Computed values

compound  symmetry  theory  remark  E_form [eV atom⁻¹]  experimental value
tetragonal AlAgZr2  P4/mmm, no. 123  r²SCAN+SOC  -  -0.29  -
SrCaZn4Bi4  C2/m  rMS-RPBEl  doubtful: it includes the strain energy of another functional's geometry  -0.27  -
In3Al2As5  Imm2  PBEsol+D3(BJ)  doubtful: it includes the strain energy of another functional's geometry  -0.21  -
cubic AlNi2Mn  Fm-3m, no. 225  RPA@PBEsol  doubtful: it includes the strain energy of another functional's geometry  -0.43  AlNi2Mn (alloy, Pm-3m): formation enthalpy = -128 kJ/mol, or -0.3317 eV/atom (high-temperature direct reaction calorimetry)
rhombohedral InZr2N  R-3m, no. 166  rev-vdW-DF2  -  -1.19  -
monoclinic ZnHgMg2Te3Se  Pm, no. 6  r²SCAN  -  -0.77  -
rhombohedral Ga5N2P3  R3m, no. 160  vdW-DF-cx  doubtful: it includes the strain energy of another functional's geometry  -0.26  -
Ti2CO  R3m  revTPSS  -  -1.82  -
cubic OsNbP  F-43m, no. 216  RPA@r²SCAN  -  -0.36  -
Pb2SnI6  R-3m  r²SCAN  doubtful: it includes the strain energy of another functional's geometry  -0.85  -
rhombohedral YBr3  R-3, no. 148  r²SCAN  doubtful: it includes the strain energy of another functional's geometry  -2.30  formation enthalpy = -845.6 kJ/mol (298 K, solution calorimetry in 4 N HX)
orthorhombic ordered Na0.25Li0.75Cl  Imm2, no. 44  PBEsol  -  -1.83  -
monoclinic AgBSeS  Cc, no. 9  RPA@r²SCAN  -  -0.26  -
tetragonal CuAg2SbTe4  I-42m, no. 121  mBEEF  doubtful: it includes the strain energy of another functional's geometry  -0.11  -
Sr3CaLi2  P4/mmm  WC  -  -0.02  -
Y2AgSn  Fm-3m  LDA  -  -0.61  -
ZrPtPdZn  Imm2  RPA@r²SCAN  -  -0.81  -
tetragonal InSnNi2  P4/mmm, no. 123  HSE06  -  -0.15  -
hexagonal Zn2Sr  P6/mmm, no. 191  HSE06  -  -0.20  -
tetragonal ordered Mg0.5Zn0.5O  I-42d, no. 122  MACE-MPA-0 (machine-learned potential)  -  -2.17  -
tetragonal V3Hf3C5N  P4/mmm, no. 123  PBEsol  -  -0.71  -
NiSnP  F-43m  LDA  -  -0.12  -
hexagonal ZrTaCGe  P-6m2, no. 187  r²SCAN  -  -0.75  -
rhombohedral Ta2Ca2BaO8  R3m, no. 160  MS-B86bl  -  -2.81  -
rhombohedral SnAg2Au3  R32, no. 155  PET-OMat-S (machine-learned potential)  -  -0.07  -
fergusonite LuNbO4  C2/c  vdW-DF2  doubtful: it includes the strain energy of another functional's geometry  -3.41  -
tetragonal Ru2HfSi2  I4/mmm, no. 139  HSE06  -  -0.93  -
tetragonal GaAg2Zr  I4/mmm, no. 139  r²SCAN+SOC  -  -0.12  -
Cu2PtIn  I4/mmm  SG4  -  -0.19  -
MoCu2  Fd-3m  MS2  -  0.19  -
Ta2Nb3N5  P-6m2  PET-OMat-S (machine-learned potential)  -  -1.17  -
tetragonal ZrTi4C4  I4/m, no. 87  r²SCAN+SOC  -  -0.98  -